First-principles data

PET-OMAD-S (machine-learned potential) predicts that HfWTiC3 [P3m1] has an elastic stiffness c44 of 204.2 GPa, a VRH Poisson's ratio of 0.236, a longitudinal sound speed in the polycrystalline material of 6.654 km/s, a polycrystalline transverse sound velocity of 3.910 km/s and a θD^el of 585.5 K.

DFT (PBEsol) gives In2GaPSb2 [I-4m2] an elastic stiffness c44 of 34.47 GPa, a VRH Poisson's ratio of 0.281, an empirical Vickers hardness estimate of 4.044 GPa, a longitudinal sound speed in the polycrystalline material of 4.031 km/s, a polycrystalline transverse sound velocity of 2.225 km/s and a θD^el of 239.3 K.

PET-OMAD-S (machine-learned potential) predicts that HfTi2NbN4 [P-6m2] has an elastic stiffness c44 of 116.8 GPa, a VRH Poisson's ratio of 0.267, a longitudinal sound speed in the polycrystalline material of 7.176 km/s, a polycrystalline transverse sound velocity of 4.045 km/s and a θD^el of 619.7 K.

MACE-MPA-0 (machine-learned potential) predicts that Ga2PAs [R-3m] (on the lattice of Al2PAs) has an elastic stiffness c44 of 62.26 GPa, a VRH Poisson's ratio of 0.310, a longitudinal sound speed in the polycrystalline material of 5.318 km/s, a polycrystalline transverse sound velocity of 2.789 km/s and a θD^el of 359.8 K.

In the lab, unstrained YS (Fm-3m) shows a C44 of 30 GPa, a longitudinal speed of sound of 5.794 km/s (single crystal, isotropic average of ultrasonic single-crystal elastic constants) and a transverse speed of sound of 3.181 km/s (single crystal, isotropic average of ultrasonic single-crystal elastic constants). In the lab, unstrained YS (NaCl type, Fm-3m) shows a Poisson's ratio of 0.284 (polycrystal). r2SCAN meta-GGA predicts that yttrium monosulfide [Fm-3m] (on the lattice of YSe) has an elastic stiffness c44 of 22.70 GPa, a direction-averaged ωp of 6.175 eV, an orientationally averaged ρλ figure of merit of 11.08 10⁻¹⁶ Ω m², a VRH Poisson's ratio of 0.253, a longitudinal sound speed in the polycrystalline material of 4.863 km/s and a polycrystalline transverse sound velocity of 2.797 km/s.

DFT (PBEsol) gives B2 RuHf [Pm-3m] an elastic stiffness c44 of 85.21 GPa, a VRH Poisson's ratio of 0.291, a longitudinal sound speed in the polycrystalline material of 5.016 km/s, a polycrystalline transverse sound velocity of 2.723 km/s and a θD^el of 355.9 K.

MACE-MPA-0 (machine-learned potential) gives WTaCuAl5 [P4/mmm] an elastic stiffness c44 of 108.0 GPa, a VRH Poisson's ratio of 0.309, a longitudinal sound speed in the polycrystalline material of 5.795 km/s, a polycrystalline transverse sound velocity of 3.047 km/s and a θD^el of 413.6 K.

PET-OMAD-S (machine-learned potential) predicts that ordered In0.5Al0.5P0.5Sb0.5 [P3m1] has an elastic stiffness c44 of 18.49 GPa, a VRH Poisson's ratio of 0.336, an empirical Vickers hardness estimate of 3.089 GPa, a longitudinal sound speed in the polycrystalline material of 4.261 km/s, a polycrystalline transverse sound velocity of 2.116 km/s and a θD^el of 236.4 K.

Stillinger-Weber (force field) predicts that Cd2HgSSe2 [I-4m2] has an elastic stiffness c44 of 33.23 GPa, a VRH Poisson's ratio of 0.276, a longitudinal sound speed in the polycrystalline material of 3.855 km/s, a polycrystalline transverse sound velocity of 2.146 km/s and a θD^el of 237.5 K.

Experiment gives MgPdSb (F-43m) a Debye temperature of 282 K (polycrystal, calorimetric, low-temperature heat capacity). DFT (PBEsol) gives half-Heusler MgPdSb an elastic stiffness c44 of 35.99 GPa, a VRH Poisson's ratio of 0.339, a longitudinal sound speed in the polycrystalline material of 4.456 km/s, a polycrystalline transverse sound velocity of 2.198 km/s and a θD^el of 268.4 K.

DFT (PBEsol) gives ordered Sn0.25Si0.75 [P3m1] an elastic stiffness c44 of 35.22 GPa, a VRH Poisson's ratio of 0.269, an empirical Vickers hardness estimate of 6.078 GPa, a longitudinal sound speed in the polycrystalline material of 5.925 km/s, a polycrystalline transverse sound velocity of 3.331 km/s and a θD^el of 386.8 K.

Experimentally, TaC (B1, Fm-3m) at ambient pressure has a C44 of 190 GPa (single crystal, neutron data). Experimentally, TaC (Fm-3m) at ambient pressure has a Debye temperature of 616 K (calorimetric, per gram-atom basis, average or preferred value, low-temperature heat capacity). Experimentally, TaC (face centered cubic, Fm-3m) at ambient pressure has a Poisson's ratio of 0.24. DFT (PBEsol) predicts that rock-salt TaC [Fm-3m] (at 6 GPa) has an elastic stiffness c44 of 186.5 GPa, a VRH Poisson's ratio of 0.236, a longitudinal sound speed in the polycrystalline material of 6.809 km/s, a polycrystalline transverse sound velocity of 4.004 km/s and a θD^el of 598.6 K.